First-principles data

* Ba3TaTi2O9 (#123): SevenNet-l3i5 (machine-learned potential) energy of formation -3.05 eV per atom
* HfZrN2 (#12), uniaxial [001] strain of -1.5%: PET-MAD-S 1.6 (machine-learned potential) volume 11.7 Å³ per atom
* MoOs2Al (#225), at the lattice parameters of MoFe2Al: LDA lowest optical phonon at the zone centre (negative if imaginary) 252.9 cm⁻¹
* MoTi3Si4 (#47): GGA-PBEsol bulk modulus 158 GPa
* V3Sb2O8 (#14): PBE+U energy of formation -2.08 eV per atom
* GaAl2BN4 (#121): PBE0@PBE calculated band gap 4.97 eV
* TaWCo6 (#187), uniaxial [0001] strain of -3%: GGA-PBE calculated band gap 0.00 eV
* Cd2Zn3S4Se (#160), ε_biax = -3.6% in the (0001) plane: GGA-PBEsol volume 20.9 Å³ per atom
* CuGaSSe, sheet: PET-OMat-S (machine-learned potential) (remark: without LO-TO splitting) top optical phonon 277 cm⁻¹
* InAl2P3 (#36): GGA-PBE longest distance from Al to its first shell of neighbours 2.397 Å
* V2TaNbO8 (#12): GGA-PBE density of states within about 0.4 eV of the Fermi level 0.517 states/eV per atom, spin polarisation near the Fermi level 87.51 %, largest spin moment on one atom 1.678 μB
* demicheleite-(Br) (BiSBr) (#62): rVV10 (remark: without LO-TO splitting) top optical phonon 272 cm⁻¹ [expt.: highest zone-centre phonon = 286.7 cm⁻¹ (Raman spectroscopy)]